DFT results

* cubic titanium hydride: RPBE formation energy per atom -0.39 eV per atom; vs experimental value: formation enthalpy = -144.4 kJ/mol (powder, experimental value quoted from a compilation)
* rock-salt nickel oxide: r2SCAN+rVV10 lattice constant a 4.150 Å; vs experimental value: a = 4.17 Å (powder XRD)